Simulation summary

Within DFT (PBEsol), rhombohedral C2VW (R-3m) is found to have a density of states within about 0.2 eV of the Fermi level of 0.517 states/eV per atom, a mean Fermi velocity of 5.751 10⁵ m/s, a Drude plasma energy (mean over directions) of 7.340 eV, a Drude plasma energy (in the basal plane) of 7.393 eV, a Drude plasma energy (along c) of 7.234 eV and a resistivity times mean free path, ρλ (mean over directions) of 5.778 10⁻¹⁶ Ω m².

Within DFT-LDA, SrMg5P4 (P-3m1) is found to have an electron effective mass of 0.47 m_e.

Within BEEF-vdW, tetragonal CuMoNi2 (I-4m2) is found to have a volume of 12.4 Å³/atom.

Within PET-OMat-S (machine-learned potential), tetragonal AlGaNi2 (P4/mmm) is found to have a lowest optical phonon at the zone centre (negative if imaginary) of 103.0 cm⁻¹.

orthorhombic BTa (Cmcm) (uniaxial [001] strain of -0.75%) was studied in r2SCAN meta-GGA, where its longest distance from Ta to its first shell of neighbours equals 2.567 Å and its mean transverse strain equals 0.182 %.

orthorhombic AuClRb2 (Cmcm) (uniaxial [010] strain of -2.4%) was studied in PET-OMAD-S (machine-learned potential), where its energy relative to the unstrained cell equals 1.512 meV/atom and its uniaxial stress, positive in tension equals -0.607 GPa.

trigonal O6PbRaW (P312) was studied in r2SCAN meta-GGA, where its electron effective mass equals 0.46 m_e.

Within DFT (PBEsol), rhombohedral Hg3MgSeTe3 (R3m) ((0001) in-plane biaxial strain of -0.8%) is found to have an energy relative to the unstrained cell of 0.969 meV/atom and a mean in-plane stress, positive in tension of -0.595 GPa.

orthorhombic NiSi2Y2Zn (Pmm2) was studied in PET-OMat-S (machine-learned potential), where its bulk modulus equals 91 GPa.

Within r2SCAN meta-GGA, monoclinic Pb4SSe2Te (P2/m) is found to have a shortest distance from S to its first shell of neighbours of 3.065 Å and a longest distance from S to its first shell of neighbours of 3.076 Å.

Within DSH, rhombohedral Al3O8ScZn2 (R-3m) (constrained to the Zn2ScGa3O8 lattice) is found to have a calculated band gap of 6.49 eV.

Within SevenNet-0 (machine-learned potential), tetragonal As2Cd (I4_122) is found to have a volume of 26.2 Å³/atom.

SrZrN2 (R-3m) (+2.4% biaxial strain in the (0001) plane) was studied in vdW-DF2, where its volume equals 16.2 Å³/atom.

Within r2SCAN meta-GGA, Cu2Sb-type MnAlGe (P4/nmm) (+2% biaxial strain in the (110) plane, other dimensions held) is found to have a density of states within about 0.2 eV of the Fermi level of 0.384 states/eV per atom, a spin polarisation near the Fermi level of 37.53 %, a largest spin moment on one atom of 2.783 μB, an energy relative to the unstrained cell of 10.23 meV/atom and a mean in-plane stress, positive in tension of 5.003 GPa. Experimentally, unstrained MnAlGe (P4/nmm) has an ordered moment of 1.4 μB (powder, for Mn, neutron diffraction).

Within Stillinger-Weber (force field), Cd6ZnSe3Te4 (R3m) is found to have an elastic constant C44 of 22.36 GPa, a Poisson's ratio (Hill average) of 0.287, a longitudinal speed of sound in a polycrystal of 3.738 km/s, a transverse speed of sound in a polycrystal of 2.042 km/s and an elastic Debye temperature of 217.3 K.

Within DFT (PBEsol), tetragonal AlCuIr2 (P4mm) is found to have a lowest optical phonon at the zone centre (negative if imaginary) of 104.4 cm⁻¹.